Computed values

Within MACE-MPA-0 (machine-learned potential), LuZrZn6 (P-6m2) (remark: without LO-TO splitting) is found to have a highest-frequency Γ mode without LO–TO splitting of 182 cm⁻¹. orthorhombic aluminum gallium nitride (AlGaN2) (Pmn21) was studied in r²SCAN (remark: without LO-TO splitting), where its highest-frequency Γ mode without LO–TO splitting equals 737 cm⁻¹. rhombohedral Al2AsBi (R3m) was studied in r²SCAN (remark: without LO-TO splitting), where its highest-frequency Γ mode without LO–TO splitting equals 361 cm⁻¹. tetragonal Ti-W compound Ti2W (I4/mmm) was studied in GGA-PBEsol (remark: without LO-TO splitting), where its highest-frequency Γ mode without LO–TO splitting equals 276 cm⁻¹. trigonal molybdenum chloride (MoCl6) (P-31m) was studied in HSE06+D3 (remark: without LO-TO splitting), where its highest-frequency Γ mode without LO–TO splitting equals 400 cm⁻¹. orthorhombic Hf-Zr compound HfZr4 (Immm) ((010) biaxial strain, ε = -2%) was studied in PET-MAD-S 1.6 (machine-learned potential) (remark: without LO-TO splitting), where its highest-frequency Γ mode without LO–TO splitting equals 187 cm⁻¹. Within r²SCAN, tetragonal cesium sodium selenide (CsNaSe) (P4/nmm) (remark: without LO-TO splitting) is found to have a highest-frequency Γ mode without LO–TO splitting of 191 cm⁻¹. Within r²SCAN, rhombohedral Pb4ZnS4Se (R3m) (remark: without LO-TO splitting) is found to have a highest-frequency Γ mode without LO–TO splitting of 289 cm⁻¹. rhombohedral strontium gold arsenide (Sr2AuAs) (R3m) was studied in MACE-MPA-0 (machine-learned potential) (remark: without LO-TO splitting), where its highest-frequency Γ mode without LO–TO splitting equals 146 cm⁻¹. monoclinic InSbTe4 (C2/m) was studied in GGA-PBEsol (remark: without LO-TO splitting), where its highest-frequency Γ mode without LO–TO splitting equals 141 cm⁻¹. Within GGA-PBEsol, ZnBeSi2As4 (I-4) (remark: without LO-TO splitting) is found to have a highest-frequency Γ mode without LO–TO splitting of 515 cm⁻¹. orthorhombic Hf-Rh-Pd-Ag compound HfRhPdAg (Pmmm) was studied in GGA-PBEsol (remark: without LO-TO splitting), where its highest-frequency Γ mode without LO–TO splitting equals 216 cm⁻¹. orthorhombic SnGe2Si2 (Imm2) was studied in GGA-PBEsol (remark: without LO-TO splitting), where its highest-frequency Γ mode without LO–TO splitting equals 442 cm⁻¹. cubic Zr-Ni-Cu-In compound ZrNiCuIn (F-43m) was studied in PET-OMat-S (machine-learned potential) (remark: without LO-TO splitting), where its highest-frequency Γ mode without LO–TO splitting equals 193 cm⁻¹. tetragonal Rb2ZnSiTe4 (I-42m) was studied in GGA-PBEsol (remark: without LO-TO splitting), where its highest-frequency Γ mode without LO–TO splitting equals 347 cm⁻¹. Within PET-OMAD-S (machine-learned potential), Ti5VC3 (P31m) (remark: without LO-TO splitting) is found to have a highest-frequency Γ mode without LO–TO splitting of 667 cm⁻¹. Within r²SCAN, Hf2RhAu3 (P4mm) (+1% uniaxial strain along [110]) (remark: without LO-TO splitting) is found to have a highest-frequency Γ mode without LO–TO splitting of 168 cm⁻¹. Within r²SCAN, tetragonal La4Pd2Zn2BC (I4/mmm) (+1.2% strain applied along the [100] axis) (remark: without LO-TO splitting) is found to have a highest-frequency Γ mode without LO–TO splitting of 801 cm⁻¹. orthorhombic hafnium tantalum titanium nitride (HfTaTi2N4) (Pmm2) was studied in GGA-PBEsol (remark: without LO-TO splitting), where its highest-frequency Γ mode without LO–TO splitting equals 697 cm⁻¹. Within r²SCAN, tetragonal NaLiCuPS4 (I-4) ((001) biaxial strain, ε = +0.8%) (remark: without LO-TO splitting) is found to have a highest-frequency Γ mode without LO–TO splitting of 522 cm⁻¹. Within GGA-PBEsol, trigonal Cd4S3Se (P3m1) (remark: without LO-TO splitting) is found to have a highest-frequency Γ mode without LO–TO splitting of 292 cm⁻¹. Within GGA-PBEsol, hexagonal Ti4O2PSe (P-6m2) (remark: without LO-TO splitting) is found to have a highest-frequency Γ mode without LO–TO splitting of 459 cm⁻¹. hexagonal zinc oxide (ZnO) (P63mc) ((11-20) biaxial strain, ε = -0.5%) was studied in HSE (remark: without LO-TO splitting), where its highest-frequency Γ mode without LO–TO splitting equals 581 cm⁻¹. Within HSE, orthorhombic zirconium palladium silicide (Zr2PdSi2) (Immm) (remark: without LO-TO splitting) is found to have a highest-frequency Γ mode without LO–TO splitting of 440 cm⁻¹. tetragonal ScGe2NbO8 (I-4) was studied in CAM-B3LYP (remark: without LO-TO splitting), where its highest-frequency Γ mode without LO–TO splitting equals 839 cm⁻¹. Measurements on ZrO2 (monoclinic, P21/c) find a highest zone-centre phonon of 753 cm⁻¹ (powder, Raman spectroscopy). rutile-type ZrO2 (P42/mnm) was studied in GGA-PBEsol (remark: without LO-TO splitting), where its highest-frequency Γ mode without LO–TO splitting equals 768 cm⁻¹. When unstrained ZnSiP2 (I-42d) is measured, the highest zone-centre phonon is 494 cm⁻¹ (optical phonon spectroscopy). chalcopyrite zinc silicon phosphide (-3% strain applied along the [110] axis) was studied in r²SCAN (remark: without LO-TO splitting), where its highest-frequency Γ mode without LO–TO splitting equals 499 cm⁻¹. Within HSE06+D3, orthorhombic CSe (Pnma) (external pressure of 0.5 GPa) (remark: without LO-TO splitting) is found to have a highest-frequency Γ mode without LO–TO splitting of 1103 cm⁻¹. Within GGA-PBEsol, cubic W-Ir compound WIr7 (Fm-3m) (remark: without LO-TO splitting) is found to have a highest-frequency Γ mode without LO–TO splitting of 200 cm⁻¹. monoclinic La6Te4SO (C2/m) was studied in GGA-PBEsol (remark: without LO-TO splitting), where its highest-frequency Γ mode without LO–TO splitting equals 274 cm⁻¹. Within MACE-MPA-0 (machine-learned potential), tetragonal Ti-Ta-In compound Ti3TaIn2 (P4/mmm) (external pressure of 5 GPa) (remark: without LO-TO splitting) is found to have a highest-frequency Γ mode without LO–TO splitting of 239 cm⁻¹. monoclinic AgIn2NiBiSb (C2) (external pressure of 2 GPa) was studied in r²SCAN (remark: without LO-TO splitting), where its highest-frequency Γ mode without LO–TO splitting equals 162 cm⁻¹.